DFT results

When BaCuAs (P6₃/mmc) is calculated with r2SCAN, the formation energy is -0.91 eV/atom.
We ran optB88-vdW on Cd₆Te₃S₂Se (Cm) (remark: doubtful: it includes the strain energy of another functional's geometry) and found that its formation energy is -0.53 eV/atom.
We ran HSE06 on HfRh2Pt (P4/mmm) (on the lattice of HfRh2Ni) and found that its DOS near EF (about ±0.2 eV) is 0.383 states/eV per atom and its average Fermi velocity is 6.804 10⁵ m/s.
When InGaSTe (Pm) is calculated with PBEsol, the cell parameter a is 4.803 angstrom, the length of lattice vector b is 4.053 angstrom, the unit cell dimension c is 10.60 angstrom, the ρ is 5.540 g/cm3, the mean nearest-neighbour distance is 2.534 angstrom and the interaxial angle β in the conventional cell is 91.53 °.
When K₂MgGeSe₂S₂ (C2) is calculated with r2SCAN, the electron band mass is 0.66 m_0.
When RhAlBr6 (C2) is calculated with HSE06+D3, the atomic volume is 27.4 Å3/atom.
We ran MACE-MPA-0 (machine-learned potential) on Ti3Mg5 (Pmmm) (on the lattice of Ti3In5) and found that its softest optical mode frequency at q = 0 (negative if unstable) is 125.6 1/cm.
We ran EAM (force field) on Ta₂PtAl₃ (R3̄m) (remark: doubtful: it relaxed to a cell whose proportions differ from the given one's by over 8%) and found that its bulk modulus B0 is 133 GPa.
We ran vdW-DF3-opt2 on HfZrCu₂ (P4mm) and found that its formation energy is -0.17 eV/atom.
We ran PBEsol+DMFT on Rb2LiRhBr6 (P-3m1) (+1% uniaxial strain along [11-20]) and found that its largest paramagnetic-state d-shell local moment at long times is 0.018 μ_B and its largest unscreened (instantaneous) d-shell local moment is 1.119 μ_B.
We ran r²SCAN+D3(BJ) on Li₂TeIBr₅ (Cm) (+2% strain along the [100] axis, no transverse cell relaxation) (remark: without LO-TO splitting) and found that its highest-frequency Γ mode without LO–TO splitting is 268 1/cm.
We ran r2SCAN on Ti₃MoW₂Ge₂Si (Amm2) and found that its average distance from W to its 4 nearest neighbors is 2.541 angstrom.
We ran PBEsol on NiGe (P2₁3) and found that its DOS near EF (about ±0.2 eV) is 0.412 states/eV per atom.
We ran PET-OMAD-S (machine-learned potential) on Nb₃Rh (Fm3̄m) and found that its atomic volume is 16.4 Å3/atom. In the lab, Nb3Rh (Pm-3n) shows a volume of 16.73 Å³/atom (diffraction).
When SrPbF6 (R-3) is calculated with PBEsol (remark: doubtful: two programs disagree under PBEsol), the atomic volume is 21.5 Å3/atom. Experimentally, SrPbF6 (P42/mmc) has a volume of 15.20 Å³/atom (diffraction).
We ran PET-MAD-S 1.6 (machine-learned potential) on ZnHfN₂ (R3̄m) and found that its arithmetic mean of the Voigt and Reuss shear moduli is 89.95 GPa, its polycrystalline Young's modulus (Hill) is 235.8 GPa, its C11 is 447.3 GPa, its C12 is 130.2 GPa, its C13 is 98.67 GPa and its C33 is 340.4 GPa.
We ran optB88-vdW on HfCoPt₂ (P4/mmm) and found that its calculated VBM–CBM gap is 0.00 eV.
We ran HISS on CaInSnH (P3m1) (remark: without LO-TO splitting) and found that its highest-frequency Γ mode without LO–TO splitting is 1247 1/cm.
We ran PBEsol on Zr₂N (I4₁/amd) and found that its atomic volume is 16.0 Å3/atom.
When NiCuIn₄ (P4/mmm) is calculated with HSE06, the atomic volume is 20.3 Å3/atom.
When BaBi₂S₃O₃ (Cm) is calculated with r²SCAN+D3(BJ), the calculated VBM–CBM gap is 0.68 eV.
We ran r²SCAN+rVV10 on Co₄Ni₃Pt₃Cu₂ (I4/mmm) and found that its DOS near EF (about ±0.4 eV) is 0.773 states/eV per atom, its spin polarisation near the Fermi level is -59.23 %, its highest spin magnetic moment among all atomic sites is 2.074 μ_B and its energy of mixing ΔE_mix (reference states: Co₂Pt₃Cu and Co₂Ni₃Cu, both in space group P4/mmm) is -18.09 meV atom⁻¹.
When Sr₂Ag (I4/mmm) (in the unit cell of Ba₂Ag) is calculated with r2SCAN (remark: doubtful), the DOS near EF (about ±0.2 eV) is 1.001 states/eV per atom.
We ran rVV10 on HfNb₂Te₆ (P3̄1m) and found that its atomic volume is 28.8 Å3/atom.